Calculated properties

Formula; Space group; Case; Method; Average volume per atom [Å³/atom]; experiment
Tl2LiTiCl6; P-3m1; -; DFT-PBEsol; 24.4; -
IrNTe; No. 14; -; revTPSS; 15.4; -
BaAu4Bi4; I4/m; -; DFT (LDA); 26.4; -
Pd3CaGe; No. 74; -; PET-OMat-S (machine-learned potential); 18.8; -
WSSe; No. 160; -; r2SCAN+D3(BJ); 19.2; -
InCd2Sc3; No. 123; (100) plane strained biaxially by -1.2%; PET-OMat-S (machine-learned potential); 22.3; -
Nb4GeC3; No. 194; -; DFT-r2SCAN; 12.8; -
Bi2Sc2TeSe; No. 99; (100) plane strained biaxially by +1%; DFT-r2SCAN; 26.5; -
Co3N; P6322; -; DFT (LDA); 8.9; -
C10H8N2S2; No. 14; -; r2SCAN+rVV10; 10.4; volume 10.94 Å³/atom (153 K, diffraction)
ZnAg4Sr; No. 187; -; DFT-HSE06; 21.8; -
strontium peroxide (SrO2); No. 139; [100] axis strained uniaxially by -1%; DFT-r2SCAN; 13.9; unstrained SrO2 (I4/mmm): volume 13.76 Å³/atom (diffraction)
Ge4SPoTe2; No. 42; (001) plane strained biaxially by +2.4%; DFT-HSE06; 27.8; -
AlRh3Ni3Ru; No. 160; -; SevenNet-0 (machine-learned potential); 12.8; -
TlLiBr2Cl2; No. 8; -; PET-OMat-S+D3(BJ) (machine-learned potential); 26.0; -
PtZrS4; No. 10; [001] axis strained uniaxially by +0.5%; PET-OMat-S+D3(BJ) (machine-learned potential); 20.0; -